r²SCAN+D3(BJ) gives LaYAl2O6 [I-42m] an average electron effective mass of 0.62 mₑ.
HSE03 predicts that InGaPAs [Pmm2] has a theoretical band gap of 1.0 eV.
MACE-MPA-0 (machine-learned potential) gives B3N4Sb [P-6m2, hexagonal] (remark: doubtful: it includes the strain energy of another functional's geometry) a formation energy of 1.1 eV atom⁻¹.
rSCAN gives RuSi2 [Fm-3m] (on the lattice of NiSi2) a D(E) averaged from about 0.2 eV below to about 0.2 eV above EF of 0.592 states/eV per atom and a ⟨vF⟩ of 6.572 10⁵ m/s.
r²SCAN predicts that Lu2O7Si2 [C2/m, monoclinic] has a hole conductivity effective mass (directional harmonic mean) of 2.745 mₑ.
GGA-PBE gives Co3Ta [R-3m, rhombohedral] a D(E) averaged from about 0.4 eV below to about 0.4 eV above EF of 1.121 states/eV per atom.
HSE gives LiCuIn2Se4 [I-4] (-3.6% biaxial strain in the (001) plane) a theoretical band gap of 1.3 eV. Experimentally, unstrained LiCuIn2Se4 (alloy, I-42d) has a band gap of 1.5 eV.
GW (G0W0@PBE) predicts that ClPZr [P3m1, trigonal] (ε_biax = +2.4% in the (0001) plane) has a theoretical band gap of 2.5 eV.
PET-OMat-S (machine-learned potential) predicts that LaPbGe [P-6m2] has a formation energy of -0.4 eV atom⁻¹.
GGA-PBEsol predicts that CN3Ta2V2 [C2/m, monoclinic] has a D_calc of 11.20 g/cm³, an avg. NN distance rNN of 2.091 Å, a cell length a of 11.64 Å, a unit-cell parameter b of 2.910 Å, a length of lattice vector c of 4.988 Å and a conventional unit cell angle β of 114.7 degrees.
GGA-PBE predicts that N3Sc2Y [Immm, orthorhombic] (using the Sc2InN3 cell parameters) has an avg. NN distance rNN of 2.242 Å and an avg. NN distance at the Y site (6 neighbors) of 2.333 Å.
GGA-PBEsol predicts that ordered W0.5Mo0.5N [Pmm2, orthorhombic] (+3% (001) biaxial strain, out-of-plane dimension fixed) has a D(E) averaged from about 0.2 eV below to about 0.2 eV above EF of 0.544 states/eV per atom, a ⟨vF⟩ of 5.160 10⁵ m/s, an E(ε) − E(0) of 49.74 meV per atom and an avg. in-plane stress (+ = tension) of 24.91 GPa.